Formula  Space group  Case  experimental value  Method  Remark  Result
SnSeS4  P2/m  -  -  optB88-vdW  -  hole effective mass m_h* harmonically averaged over directions 0.540 m₀; modulus of rigidity (Hill average) 21.17 GPa; E_Hill 53.26 GPa; isotropic Poisson ratio (VRH) 0.258
LaAgCdSb2  P3m1  at 4 GPa  -  PET-OMat-S+D3(BJ) (machine-learned potential)  -  volume 26.1 A^3/atom
RbAuS  Cmcm  on the lattice of CsAuS  -  HSE06  -  computed minimum direct band gap 2.938 eV
TiAg2  P6/mmm  -  -  PBEsol  -  volume 16.5 A^3/atom
Rb4MgP2  R-3m  -  -  HSE06  -  computed minimum direct band gap 1.160 eV
Ni2CuAl  I4/mmm  -  Ni2CuAl (alloy, Pm-3m): formation enthalpy -155.6 kJ/mol (high-temperature direct reaction calorimetry)  PBEsol  -  formation energy -0.40 eV atom⁻¹
Be4Zn2S3Se3  P3m1  -  -  PET-OMAD-S (machine-learned potential)  -  modulus of rigidity (Hill average) 44.03 GPa; E_Hill 111.1 GPa; stiffness matrix element C11 135.4 GPa; stiffness matrix element C12 51.47 GPa; stiffness matrix element C13 36.68 GPa; stiffness matrix element C33 179.4 GPa
In4AsPSb2  Cm  -  -  rSCAN  doubtful: it includes the strain energy of another functional's geometry  formation energy -0.29 eV atom⁻¹
SrCaPd2Ga2  P-3m1  in the SrCaAu2Ga2 lattice  -  r²SCAN+SOC  -  N(E) within ~0.2 eV of E_F 0.604 states/eV per atom
FeNi2HgN  P4/mmm  -  -  HSE06  doubtful  largest local spin magnetic moment μ_spin 3.111 μB
BeCd2Zn5S8  R3m  -  -  r²SCAN  -  volume 20.3 A^3/atom
YLiAu4  R3m  in the YPdAu4 lattice  -  r²SCAN  -  N(E) within ~0.2 eV of E_F 0.416 states/eV per atom; intraband plasma frequency ω_p (isotropic average) 2.933 eV; basal-plane Drude plasma energy ħω_p 3.202 eV; Drude plasma energy ħω_p along the c axis 2.304 eV; directionally averaged resistivity–mean free path product 25.83 10⁻¹⁶ Ω m²; bulk resistivity × MFP, basal plane 21.40 10⁻¹⁶ Ω m²